First-principles data

compound & space group & case & functional & remark & result & experiment \\
\hline
LaMg₂Sr & Fm3̄m & - & DFT-LDA & - & density of states N(E) averaged over approximately EF ± 0.2 eV 1.097 states/eV per atom; mean Fermi speed 2.972 10⁵ m/s & - \\
Ga₂Au₂S₃Te & C2 & - & DFT-LDA & - & E_f -0.34 eV atom⁻¹ & - \\
YHCl₂ & P6₃/mmc & +1% uniaxial strain along [1-100] & HSE06+D3(BJ) & - & cell volume per atom 18.9 Å^3/atom & - \\
Zn₃Ag₅ & Cmmm & on the lattice of Pt5Zn3 & GGA-PBEsol & - & density of states N(E) averaged over approximately EF ± 0.2 eV 0.263 states/eV per atom & - \\
GaNiPt₄ & Cmmm & no spin & TM & doubtful: it includes the strain energy of another functional's geometry & total energy relative to the FM-initialised calculation 53.99 meV per Ni atom & - \\
In₂NiIr₂Zr₃Mg & Amm2 & - & SevenNet-0 (machine-learned potential) & without LO-TO splitting & highest phonon wavenumber at q = 0 (without LO–TO splitting) 290 cm^-1 & - \\
CoRhMo & P2₁/m & - & GGA-PBEsol & - & computed band-gap energy 0.00 eV & - \\
Au3AsSe4 & P-43m & - & r²SCAN & - & density of states N(E) averaged over approximately EF ± 0.2 eV 0.531 states/eV per atom & - \\
LiAsO₂ & P2₁/m & - & DFT-LDA & doubtful: it relaxed to a cell whose proportions differ from the given one's by over 8% & directionally averaged hole effective mass (harmonic mean) 1.504 m_0 & - \\
In₂AgAu₂Ni₃ & Amm2 & - & PET-OMat-S (machine-learned potential) & - & cell volume per atom 16.0 Å^3/atom & - \\
C4H3F2N & Pbca & at 2 GPa & vdW-DF3-opt1 & - & cell volume per atom 8.8 Å^3/atom & C4H3F2N (Pbca) at ambient pressure: volume = 10.40 Å³/atom (120 K, diffraction) \\
CsHfBr3 & P63/mmc & - & GGA-PBEsol & - & density of states N(E) averaged over approximately EF ± 0.2 eV 0.530 states/eV per atom & - \\